Simulation summary

CoNbMo2O10 in P4mm by DFT (PBE) -> largest spin moment on one atom 2.699 μB, hole mass (harmonic mean over directions) 1.688 m_e
YAlPAs in R3m by DFT (PBE) -> formation energy -0.67 eV per atom
ordered Ge0.375Si0.625 in Cm by DFT-LDA -> volume 20.8 Å³ per atom
CuIn2GeO6 in P-6m2 by MACE-MPA-0 (machine-learned potential) -> lowest optical phonon at the zone centre (negative if imaginary) 68.79 cm⁻¹
WSiGeO6 in P2 by MACE-MPA-0 (machine-learned potential) (remark: doubtful: it relaxed to a cell whose proportions differ from the given one's by over 8%; without LO-TO splitting) -> highest zone-center phonon frequency 935 cm⁻¹
trigonal Te in P3121 by PBE+D3 (remark: without LO-TO splitting) -> highest zone-center phonon frequency 127 cm⁻¹ [measured: highest zone-centre phonon = 142 cm⁻¹ (Raman)]
ordered ZrW0.5Mo0.5S4 in Pm by PBE+D3(BJ) -> density of states within about 0.4 eV of the Fermi level 0.549 states/eV per atom
RuRh in C2, (010)-plane biaxial strain: -1% by DFT-LDA -> density of states within about 0.2 eV of the Fermi level 0.929 states/eV per atom
SnC2O6 in C2 by DFT (PBEsol) -> density 4.456 g/cm³, mean distance to the nearest neighbour 1.446 Å, lattice constant a 8.639 Å, lattice constant b 4.081 Å, lattice constant c 5.048 Å, β of the conventional cell 91.21 °
PbSc2TiO6 in R32, P = 3 GPa by LAK -> theoretical band gap 1.64 eV
Ga5AlP5As in Cm, (001)-plane biaxial strain: +0.5% by vdW-DF2 (remark: doubtful) -> mean electron effective mass 0.27 electron masses
Sn in Pm-3m by r2SCAN meta-GGA -> mean Fermi velocity 13.51 10⁵ m/s